Simulation summary

DFT-PBEsol gives FeBi2 [I4/mcm] a cell volume per atom of 22.2 Å³ per atom.
DFT-r2SCAN predicts that Ni5Al [P-62m, #189] has a cell volume per atom of 10.8 Å³ per atom.
vdW-DF2 predicts that MnCo2Ni12 [C2/m, #12] has a cell volume per atom of 11.9 Å³ per atom.
DFT-PBEsol predicts that Ni3Sb [I4/mmm, #139] has a cell volume per atom of 12.5 Å³ per atom. When Ni3Sb (Pmmn) is measured, the volume is 13.02 Å³/atom (diffraction).
DFT-r2SCAN gives Ba2Sr2PBr5 [Immm, #71] (remark: doubtful: two programs disagree under PBEsol) a cell volume per atom of 36.3 Å³ per atom.
DFT-r2SCAN predicts that FeAuSb4 [P21/c] has a cell volume per atom of 22.6 Å³ per atom.
DFT-PBEsol predicts that Ag2PdCd [P4/mmm, #123] has a cell volume per atom of 16.6 Å³ per atom.
DFT-PBEsol predicts that CuZn2AlSe4 [Pm, #6] has a cell volume per atom of 22.0 Å³ per atom.
DFT-PBEsol predicts that Y2ScAlO6 [P21/c, #14] has a cell volume per atom of 11.1 Å³ per atom.
DFT-PBEsol gives PbCd3S4 [Cm, #8] a cell volume per atom of 25.2 Å³ per atom.
DFT-r2SCAN predicts that KO3Br [R3m, #160] has a cell volume per atom of 16.8 Å³ per atom. Experimentally, it has a volume of 16.95 Å³/atom (diffraction).
r²SCAN+SOC predicts that Ca2Y4Au4ZnAgIn6 [Imm2, #44] has a cell volume per atom of 22.8 Å³ per atom.